Crystal & Symmetry & Case & Method & Remark & Result & experiment \\
\hline
SiWO₄ & Cmmm & - & RPBE & - & formation enthalpy -1.94 eV atom⁻¹ & - \\
Cd₃HgZn₂S₆ & Cm & [100] axis strained uniaxially by +2.4% & PET-OMat-S (machine-learned potential) & - & energy relative to the unstrained structure 2.622 meV per atom; uniaxial normal stress (compression negative) 1.456 GPa & - \\
Ba₃Mn₂O₈ & R3̄m & [0001] axis strained uniaxially by +1% & DFT (PBEsol) & - & atomic volume 15.2 A^3/atom & unstrained Ba3Mn2O8 (R-3m): volume 15.53 Å³/atom (295 K, diffraction) \\
Cd₂Zn₃Se₄Te & Imm2 & (001)-plane biaxial strain: +3%, cell clamped out of plane & revPBE & doubtful & harmonic average of the effective mass of holes over crystal directions 0.174 m0 & - \\
wurtzite InP & P63mc & - & DFT (PBE) & - & atomic volume 26.4 A^3/atom & InP (F-43m): volume 25.27 Å³/atom (diffraction) \\
HfZr₂SnS₈ & I4̄ & under 1 GPa & DFT (PBEsol) & - & cell parameter a 6.137 Å; lattice parameter c 12.80 Å; calculated density 5.073 g cm⁻³; mean NN distance 2.474 Å; shortest center-to-vertex distance in the Sn coordination polyhedron 2.413 Å; longest Sn–X distance (X = first-shell neighbor) 2.413 Å & - \\
InSbAlAs₃ & Imm2 & - & PET-OMAD-S (machine-learned potential) & - & lowest zone-center optical phonon frequency (negative if imaginary) -29.77 cm-1 & - \\
NaLiTa₂O₆ & R3 & - & DFT (PBE) & - & electron effective mass m* 0.81 m0 & - \\